First-principles data

Ir1 Ni6 (C2/m, #12) / r2SCAN / V/N 11.2 Å^3/atom
Nb3 S8 V3 (Pmm2, #25) / r2SCAN+rVV10 / V/N 16.7 Å^3/atom
Co1 Ge1 La1 (P4/nmm, #129) / r2SCAN / V/N 21.1 Å^3/atom [experiment: volume = 20.60 Å³/atom (diffraction)]
LuIrO4 (Pnma) / r2SCAN / V/N 12.8 Å^3/atom
Cs1 Cu1 Hf1 S3 (P2₁/m, #11) / r2SCAN / V/N 24.8 Å^3/atom
Cr2As (P4/nmm) / r2SCAN+rVV10 / V/N 15.3 Å^3/atom [experiment: volume = 13.64 Å³/atom (diffraction)]
PbSn2 (C2/m) / r2SCAN / V/N 37.5 Å^3/atom
molybdenum sesquioxide (Mo₂O₃) (Ia-3, #206) / r2SCAN+U / V/N 12.4 Å^3/atom
Cd2 Cu1 Ni1 Zn2 (Amm2, #38) / r2SCAN+rVV10 / V/N 14.5 Å^3/atom
O7 Ru1 Si2 (P2, #3) / r2SCAN+rVV10 / V/N 13.1 Å^3/atom
Au4 S3 Sr1 (R-3c, #167) / r2SCAN+rVV10 / V/N 22.1 Å^3/atom
Fe2 O5 Tc1 (P-3c1, #165) / HSE06 / V/N 10.3 Å^3/atom